Calculated properties

DFT (LDA) predicts that a sheet of TaWS3Te (Cm) (2 layers) has a calculated band gap of 0.0 eV.
HISS predicts that the (001) facet of Pb$_2$O$_3$ (dilead trioxide) (P2$_1$/c, #14) (3.6 Å film) has a calculated band gap of 2.4 eV.
DFT (r2SCAN) predicts that a (110) thin film of Cr$_3$Pd$_2$ (about 8 Å thick, with Ta for the outermost Cr) (remark: doubtful) has a calculated band gap of 0.0 eV.
r2SCAN+D3(BJ) predicts that a two-dimensional (2D) nanosheet of PtSe$_2$Te$_2$Zr (Cm, #8) (2 layers) has a calculated band gap of 0.2 eV.
hybrid DFT (HSE06) predicts that the (101) facet of AlAu$_4$Y$_5$ (P4/mmm, #123) (3.5 Å film) has a calculated band gap of 0.0 eV.
DFT-PBEsol predicts that As$_2$Bi$_4$La$_3$Te$_2$Y$_5$ (Cm, #8) has a calculated band gap of 0.0 eV.
PBEsol+SOC gives the (001) facet of FeNi (I4$_1$/amd, #141) (12.4 Å film) a calculated band gap of 0.0 eV.
DFT (LDA) predicts that CsInVCl6 (P312) (remark: not the ground state) has a calculated band gap of 0.4 eV.
hybrid DFT (HSE06) gives a (11$\bar{2}$0) thin film of CIrV$_2$ (about 7 Å thick (on the ordered crystal's own axes), with Cu for the outermost Ir) a calculated band gap of 0.0 eV.
In experiments on bulk GeP (C2/m), the band gap is 0.9 eV. HSE06+D3(BJ) predicts that a two-dimensional (2D) nanosheet of GeP (germanium monophosphide) (P$\bar{3}$m1, #164) (3 layers) has a calculated band gap of 0.3 eV.
PBEsol+DMFT gives Mn3Co3Si2 (R3m) a calculated band gap of 0.0 eV.
HSE12 gives the (110) facet of Al$_3$Co$_2$Ru (P4/mmm, #123) (6.1 Å film) a calculated band gap of 0.0 eV.
DD-RSH-CAM predicts that In2Al3P4As (Imm2) has a calculated band gap of 2.2 eV.
vdW-DF3-opt1 gives a (100) thin film of PScSr (about 10 Å thick (on the ordered crystal's own axes)) a calculated band gap of 0.0 eV.
DFT (LDA) predicts that RuI3 (P-31m) has a calculated band gap of 0.0 eV.
HSE06+D3(BJ) predicts that a two-dimensional (2D) nanosheet of Se$_8$VZr$_3$ (R$\bar{3}$m, #166) (2 layers) (remark: doubtful: the run may have ended in a false, metastable or unconverged electronic or spin state) has a calculated band gap of 0.0 eV.
HSE12s gives the (100) surface of TaNb2Mo5 (I4/mmm) (9.0 Å film) a calculated band gap of 0.0 eV.
r2SCAN+rVV10 gives the (110) facet of MoN$_2$W$_2$Zr (P4mm, #99) (4.3 Å film) a calculated band gap of 0.0 eV.
HSEsol gives the (010) surface of SrMn2F6 (C2/m) (6.1 Å film) (remark: not the ground state) a calculated band gap of 4.4 eV.
DFT-PBEsol gives the (010) facet of MnRh$_3$Sc$_2$ (Cmmm, #65) (13.1 Å film) a calculated band gap of 0.0 eV.
hybrid DFT (HSE06) predicts that CGeY$_3$ (Pm$\bar{3}$m, #221) has a calculated band gap of 0.0 eV.
hybrid DFT (HSE06) gives the (100) facet of AlCuPd$_2$ (I4/mmm, #139) (6.0 Å film) a calculated band gap of 0.0 eV.
HSEsol predicts that the (110) facet of IrLa$_2$Pd (P4/mmm, #123) (7.6 Å film) has a calculated band gap of 0.0 eV.
hybrid DFT (HSE06) gives the (11$\bar{2}$0) facet of Ir$_3$Pt (R$\bar{3}$m, #166) (4.1 Å film) a calculated band gap of 0.0 eV.